Task: estimate the DFT-HSE06 result for trigonal Rb₂TeO₃ (space group P321, trigonal) (+0.75% equibiaxial strain in (0001)).
Answer: cell volume per atom 23.9 Å3/atom
In experiments on unstrained Rb2TeO3 (C2/m), the volume is 22.73 Å³/atom (diffraction).

Task: estimate the MS0 result for tetragonal ZrHfN₂O (space group I4mm, tetragonal) (external pressure of 12 GPa).
Answer: cell volume per atom 16.3 Å3/atom

Q: What does PET-OMat-S (machine-learned potential) give for tetragonal Fe₂YGe₂ (space group I4/mmm, tetragonal)?
A: The cell volume per atom is 16.2 Å3/atom.

Q: What does r2SCAN+SOC give for tetragonal Bi₂Cd₂RbCs (space group P4mm, tetragonal)?
A: The cell volume per atom is 38.5 Å3/atom.

Task: estimate the mBEEF result for LiPbAs (space group P4/nmm).
Answer: cell volume per atom 21.6 Å3/atom

Task: estimate the DFT-PBEsol result for Cs2CaCd2Se4 (space group C2/m) (-2% biaxial strain in the (010) plane).
Answer: cell volume per atom 30.1 Å3/atom

Q: What does DFT-HSE06 give for monoclinic AgCrTe₄ (space group P2/m, monoclinic) (remark: not the ground state)?
A: The cell volume per atom is 28.5 Å3/atom.

Q: What does PET-OMat-S (machine-learned potential) give for cubic AuPdCa₂ (space group Fm3̄m, cubic) (+1% equibiaxial strain in (110))?
A: The cell volume per atom is 23.6 Å3/atom.

Task: estimate the r2SCAN+SOC result for orthorhombic Ag₃AuLa₂ (space group Pmm2, orthorhombic).
Answer: cell volume per atom 24.5 Å3/atom

Task: estimate the DFT (LDA) result for SrIn2 (space group Imma).
Answer: cell volume per atom 27.8 Å3/atom

Task: estimate the DFT-PBEsol result for tetragonal HgK₂Se₂ (space group I4/mmm, tetragonal).
Answer: cell volume per atom 37.1 Å3/atom

Task: estimate the DFT (LDA) result for h-BN (space group P6₃/mmc, hexagonal) (-1.2% equibiaxial strain in (0001)).
Answer: cell volume per atom 8.4 Å3/atom
Experimentally, unstrained BN (P63/mmc) has a volume of 9.04 Å³/atom (diffraction).

Q: What does PET-OMat-S+D3(BJ) (machine-learned potential) give for C2Cl4S2 (space group P21/c) (at 3 GPa)?
A: The cell volume per atom is 18.5 Å3/atom.

Task: estimate the PET-OMat-S (machine-learned potential) result for orthorhombic PbNb₃ (space group Cmcm, orthorhombic).
Answer: cell volume per atom 19.8 Å3/atom
When PbNb3 (Pm-3n) is measured, the volume is 18.30 Å³/atom (diffraction).

Q: What does r2SCAN+rVV10 give for trigonal PtPbS₃Te (space group P3m1, trigonal)?
A: The cell volume per atom is 23.7 Å3/atom.

Q: What does DFT (LDA) give for cubic CdCaNaP (space group F4̄3m, cubic)?
A: The cell volume per atom is 21.2 Å3/atom.

Q: What does DFT (LDA) give for orthorhombic ZnCdS₂ (space group Pmc2₁, orthorhombic)?
A: The cell volume per atom is 21.5 Å3/atom.

Task: estimate the DFT-r2SCAN result for orthorhombic CuNiWTa (space group Pmmm, orthorhombic).
Answer: cell volume per atom 13.9 Å3/atom

Q: What does DFT-r2SCAN give for orthorhombic Mn₃FeB₂ (space group Fmm2, orthorhombic) (-1% equibiaxial strain in (001))?
A: The cell volume per atom is 8.4 Å3/atom.

Q: What does PET-OMat-S (machine-learned potential) give for orthorhombic Al₂Ga₃N₅ (space group Imm2, orthorhombic)?
A: The cell volume per atom is 11.3 Å3/atom.

Task: estimate the DFT-HSE06 result for tetragonal Pt₂Ru₄NbTa (space group I4/mmm, tetragonal).
Answer: cell volume per atom 14.6 Å3/atom

Q: What does DFT-PBEsol give for rhombohedral In₅Ga₂P₃Bi₄ (space group R3m, rhombohedral)?
A: The cell volume per atom is 30.5 Å3/atom.

Task: estimate the DFT-PBEsol result for Sc5C (space group R-3m).
Answer: cell volume per atom 20.7 Å3/atom

Q: What does GFN1-xTB (tight binding) give for rhombohedral AlBi₃Te₆ (space group R3m, rhombohedral)?
A: The cell volume per atom is 28.3 Å3/atom.